Calculated properties

Within r²SCAN+rVV10, AsCuGa₂Te₂ in I4̄m2, No. 119 is found to have an enthalpy of formation of -0.3 eV/atom.

Within diffusion Monte Carlo on cohesion (with LDA's fixed nodes, against r²SCAN), Na₃SbTe₃ in P2₁3, No. 198 is found to have a cohesive energy correction ΔE_coh from diffusion quantum Monte Carlo of 0.08 eV/atom.

AsCa₂I in R3̄m, No. 166 was studied in r²SCAN+rVV10, where its enthalpy of formation equals -1.7 eV/atom.

Within r2SCAN, Mn3Co4Al in I4/mmm is found to have a computed band gap of 0.0 eV.

Within the RPA on formation and cohesion (on r²SCAN's orbitals), Co₂GaTa in Fm3̄m, No. 225 is found to have a RPA cohesive energy of 5.11 eV/atom.

GeIn₂MgN₄ (112) in I4̄2m, No. 121 was studied in r2SCAN (remark: may be polar), where its γ_surf equals 2.1 J/m^2.

Within r²SCAN fit to orders, Monte Carlo, MnO₃Sn in R3c, No. 161 (transition: Néel) is found to have a Néel point from a spin-model fit to magnetic orders of 82 K.

Sc2Pt5Al in Pbam was studied in r2SCAN, where its G equals 43 GPa and its elastic modulus equals 121.3 GPa.

In the lab, Al0.5Ga0.5PO4 (alloy, C2221) shows a bulk modulus of 19 GPa (synchrotron X-ray diffraction in a diamond anvil cell). Within r2SCAN, GaAl(PO4)2 in C2 is found to have a B_0 of 15 GPa.

Experimentally, GaP (F-43m) has a band gap of 2.3 eV (zinc-blende, indirect). 3C-GaP was studied in HSE06, where its computed band gap equals 2.3 eV.

Heusler Co₂FeSi was studied in the RPA on formation and cohesion (on r²SCAN's orbitals), where its RPA cohesive energy equals 4.57 eV/atom.

As measured, B6O (R-3m) has a bulk modulus of 181 GPa. Within r2SCAN, B₆O in Cmcm, No. 63 is found to have a B_0 of 236 GPa.

Within r2SCAN, the (101) surface of BeAlH5 in P21 is found to have a γ_surf of 0.3 J/m^2.

In the lab, AsNaS2 (P21/c) shows a density of 2.86 g/cm³ (monoclinic, directly measured density). AsNaS₂ in P2₁/c, No. 14 was studied in derived from the RPA on the volume (on PBEsol's orbitals), where its theoretical density from the RPA equilibrium volume equals 2.92 g/cm³.

Within r²SCAN+rVV10, CCaFe in P4/nmm, No. 129 is found to have a volumetric mass density of 3.74 g/cm³, an energy above the convex hull of competing phases of 165 meV per atom, an energy of cohesion of 4.95 eV/atom and a density of states at the Fermi level of 0.37 per eV per atom.

Within r²SCAN, with a core hole, Al₂MgN₄Si in Pmn2₁, No. 31 (element: N) is found to have a mean E_B(N 1s) with the core hole included of 394.93 eV and a site-to-site spread in N 1s binding energy (max − min) of 0.19 eV.